First-principles data

[rVV10] ordered HfS₀.₆SeTe₀.₄ (space group P3m1, No. 156): N(E) within ~0.4 eV of E_F = 0.232 states/eV per atom, Hill-averaged shear modulus G_H = 22.01 GPa, E_Hill = 54.55 GPa, elastic stiffness coefficient c11 = 105.8 GPa, elastic stiffness coefficient c12 = 21.80 GPa, elastic stiffness coefficient c13 = 11.93 GPa
[DFT (PBEsol)] BeZn₃Te₂S₂ (space group C2, No. 5): ε(0) = 10
[hybrid DFT (HSE06)] PbSi₅C₂ (space group Amm2, No. 38): heat of formation = 0.5 eV per atom
[DFT (r2SCAN)] ordered Ga₁.₅Al₀.₅NSb (space group Cmm2, No. 35), keeping the Ga₃AlN₂As₂ lattice (remark: without LO-TO splitting): maximum zone-center phonon frequency (no LO-TO splitting) = 640 1/cm
[r2SCAN+D3(BJ)] TiSe2Br2 (space group C2/m), on the lattice of ZrSe2Br2: lowest zone-center optical phonon frequency (negative if imaginary) = 52.25 1/cm
[DFT (PBEsol)] zinc-blende LuN: mean phonon thermal conductivity κ_ph at a temperature of 300 K = 76.72 W m⁻¹ K⁻¹, average κ_L at room temperature (isotopically pure) = 76.78 W m⁻¹ K⁻¹
[r2SCAN+D3(BJ)-ATM] Li₂O (space group P4₂/mnm, No. 136): lowest zone-center optical phonon frequency (negative if imaginary) = 142.5 1/cm, mean high-frequency relative permittivity = 2.811, direction-averaged n(0) = 1.677, optical anisotropy Δn (n_e − n_o) = -0.126; vs experimental value: Li2O (Fm-3m): electronic permittivity = 2.68 (infrared reflectivity); Li2O (antifluorite (C1), Fm-3m): refractive index = 1.644 (at 589 nm)
[EV93] MgF2 (space group Pa-3), at 2 GPa: computed E_g (direct) = 8.080 eV; vs experimental value: MgF2 (P42/mnm) at ambient pressure: band gap = 12.4 eV (reflectance)
[DFT (PBEsol)] Cs₂I₂S₅O (space group Cm, No. 8): heat of formation = -0.2 eV per atom
[PET-OMat-S (machine-learned potential)] LaAu4Sn (space group P6/mmm): heat of formation = -0.5 eV per atom
[DFT (PBEsol)] Ba3Sr (space group P4/mmm): heat of formation = 0.0 eV per atom
[DFT (PBEsol)] ordered Hg₀.₅Zn₀.₅Te (space group I4̄2d, No. 122), under 4.5 GPa: cell volume per atom = 29 Å3/atom
[PET-OMat-S (machine-learned potential)] LaNiZnSi (space group R3m): elastic stiffness coefficient c44 = 28.17 GPa, Hill-averaged Poisson ratio = 0.323, polycrystalline longitudinal sound velocity = 4.440 km s⁻¹, S-wave velocity of the polycrystalline material = 2.272 km s⁻¹, Debye temperature derived from elastic moduli = 283.0 K
[MACE-MPA-0 (machine-learned potential)] alpha-SnS (space group Pnma, No. 62), biaxially strained by -3.6% in the (010) plane: cell volume per atom = 25 Å3/atom; vs experimental value: unstrained SnS (Pnma): volume = 24.54 Å³/atom (diffraction)
[GLLB-SC] chalcopyrite AgAlS₂, uniaxial strain ε = +2% along [001]: computed E_g (direct) = 3.751 eV; vs experimental value: unstrained AgAlS2 (chalcopyrite, I-42d): band gap = 3.13 eV
[MACE-MPA-0 (machine-learned potential)] In2Au3As5 (space group R3m), on the lattice of In2Au3Sb5: lowest zone-center optical phonon frequency (negative if imaginary) = 21.36 1/cm